First-principles data

DFT (LDA) predicts that tetragonal SnSi₅ (I4̄m2) has a minimum optical phonon frequency ω_min at the Γ point (imaginary modes negative) of 88.88 cm-1. MACE-MPA-0 (machine-learned potential) predicts that MnCoO2 (I41/amd) has an elastic tensor component C44 of 74.47 GPa. PBE+D3 predicts that hexagonal CeLaBr₆ (P6̄) (uniaxial strain ∥ [0001]: +1.5%) has a magnetic moment of 0.1 μB/atom. DFT-PBEsol gives Ni2RuCuAl2 (P-4m2) a density of states within about 0.2 eV of the Fermi energy of 0.841 states/eV per atom. DFT-PBEsol gives trigonal AlGaNP (P3m1) (-2% (0001) biaxial strain) a minimum optical phonon frequency ω_min at the Γ point (imaginary modes negative) of 116.0 cm-1. SevenNet-0 (machine-learned potential) gives InAlAsBi (Pm) (on the lattice of InAlAsSb) a minimum optical phonon frequency ω_min at the Γ point (imaginary modes negative) of 32.93 cm-1. DFT (LDA) predicts that monoclinic CoFe₃S₂Se₂ (Pm) (uniaxial strain ∥ [100]: -1%) has a density of states within about 0.2 eV of the Fermi energy of 0.776 states/eV per atom. As measured, PtK2I6 (P4/mnc) has a volume of 37.90 Å³/atom (diffraction). DFT-PBEsol gives cubic PtK₂I₆ a volume per atom of 38 Å3/atom.